First-principles data

## Li₂EuTe₂ (I4/mmm, no. 139)
PBE results
volume per atom: 26.2 Å3/atom

## Fe₃Ir (P6₃/mmc, no. 194)
PBE results
E_f: -0.04 eV atom⁻¹

## Sc₂SbS₃Br₃ (P2₁/m, no. 11)
HSE06 results
calculated E_gap: 2.22 eV

## RbNaCd₃O₄ (Cm, no. 8)
HSE06 results
calculated E_gap: 1.78 eV

## KMg(CO₃)(HCO₃)·H₂O (P2₁, no. 4)
PBE0 results
E_f: -1.65 eV atom⁻¹

## Fe2Ga2TiN5 (P1)
r²SCAN results
E_f: -0.59 eV atom⁻¹

## SrAlF₅ (P2₁/m, no. 11)
r²SCAN results
volume per atom: 12.4 Å3/atom
expt.: SrAlF5 (P21/c): volume 12.76 Å³/atom (295 K, diffraction)

## LaCuO3 (R-3c)
r2SCAN+rVV10 results
net spin moment: 0.00 μB/atom

## pyrite-type RhO₂
r²SCAN results
remark: the crystal is unstable
energy cost of O₂ loss: 1.87 eV per molecule

## TiSi₂O₆ (Fdd2, no. 43)
DD-r2SCANH results
calculated E_gap: 9.07 eV

## ScHBr₂ (P6₃/mmc, no. 194)
r2SCAN+rVV10 results
E_f: -1.53 eV atom⁻¹

## RbSn2Cl5 (I4/mcm)
r2SCAN+rVV10 results
E_f: -1.53 eV atom⁻¹

## K₂CrS₂ (Ibam, no. 72)
PBE results
E_f: -0.89 eV atom⁻¹

## Na₅TlS₄ (Pmn2₁, no. 31)
r²SCAN results
volume per atom: 24.6 Å3/atom

## LiCu₂Ga (Fm3̄m, no. 225)
r²SCAN results
E_f: -0.19 eV atom⁻¹

## CoCl (P63/mmc), u: 4.5, double counting: following, kelvin: 600
PBEsol+DMFT at 600 K with U = 4.5 eV, paramagnetic results
Eg (DMFT, paramagnetic): 1.4 eV
largest persistent on-site moment along one axis in the paramagnetic DMFT solution: 1.9 Bohr magnetons
largest instantaneous local magnetic moment along one axis from DMFT: 1.97 Bohr magnetons